rigid-ion Morse (force field) run on α-diiron trioxide (space group R3̄c, rhombohedral), under 10 GPa pressure finished: cell volume per atom = 9.1 Å³ per atom [experiment: Fe2O3 (R-3c) at ambient pressure: volume = 10.04 Å³/atom (diffraction)]